[PBEsol] NbC (Fm-3m), on the lattice of VC: mean nearest-neighbour distance = 2.060 Å, ⟨dNN⟩ (Nb site, 6-fold coordination) = 2.060 Å
[PBEsol] c-boron monoarsenide, (001) in-plane biaxial strain of -2.4%: density = 5.404 g cm⁻³, mean nearest-neighbour distance = 2.046 Å, shortest B nearest-neighbour distance = 2.046 Å, maximum first-shell bond length around boron = 2.046 Å, lattice strain perpendicular to the (001) planes = 1.257 %; vs measured: unstrained BAs (zincblende, F-43m): density 5.22 g/cm³ (300 K)
[PBE] AuLaSb2 (P4/nmm) (remark: doubtful: the k-mesh, or the interpolation on it, may be too coarse): DOS within ~0.2 eV of EF = 0.320 states/eV per atom
[PBEsol] HfSiO4 (I41/amd), at 6 GPa (remark: doubtful): hole effective mass (harmonic mean over directions) = 2.240 mₑ
[PBEsol] Pt2Ga3 (P-3m1): unit cell dimension a = 4.243 Å, unit-cell parameter c = 5.219 Å, density = 12.23 g cm⁻³, mean nearest-neighbour distance = 2.524 Å, shortest Ga nearest-neighbour distance = 2.507 Å, maximum first-shell bond length around gallium = 3.078 Å; vs measured: a = 4.22, c = 5.17 Å (D5_13)
[PET-OMAD-S (machine-learned potential)] antifluorite disodium selenide, under uniaxial strain of +1.5% in the [001] direction: strain-induced change in total energy = 0.636 meV per atom, σ (uniaxial, tension positive) = 0.525 GPa
[MS2] NbTa3C2 (P3m1) (remark: doubtful: it includes the strain energy of another functional's geometry): formation enthalpy = -0.58 eV atom⁻¹
[PBE0] boron nitride (F-43m), +1% biaxial strain in (001), no Poisson relaxation: calculated VBM–CBM gap = 6.43 eV; vs measured: unstrained BN (cubic, F-43m): band gap 6.0 eV
[PET-OMat-S (machine-learned potential)] InScN2 (R3m): V/N = 15.4 Å³ per atom
[r²SCAN] MoWTiC2 (R3m): formation enthalpy = -0.29 eV atom⁻¹
[PBE] NaCl-type potassium bromide: V/N = 37.8 Å³ per atom; vs measured: volume 35.94 Å³/atom (diffraction)
[LDA] rock salt sodium fluoride (Fm-3m) (remark: without LO-TO splitting): ω_max(Γ) = 278 cm⁻¹; vs measured: highest zone-centre phonon 250.5 cm⁻¹